Simulation summary

r2SCAN run on Ti8CuRuRh2 (space group I4/mmm) finished: computed energy band gap = 0.0 eV
HSE06 run on double perovskite Ba2ScSbO6 finished: computed energy band gap = 5.5 eV [experiment: band gap 4.2 eV (powder, diffuse reflectance)]
PBEsol run on tetragonal ScZrAuZn (space group P4mm) (remark: without LO-TO splitting) finished: ω_max(Γ) = 225 cm⁻¹
rVV10 run on orthorhombic BiN2F5 (space group Immm), +2.4% shear, axes [010] and [100] (remark: doubtful: the cell may not be fully relaxed; without LO-TO splitting) finished: ω_max(Γ) = 2318 cm⁻¹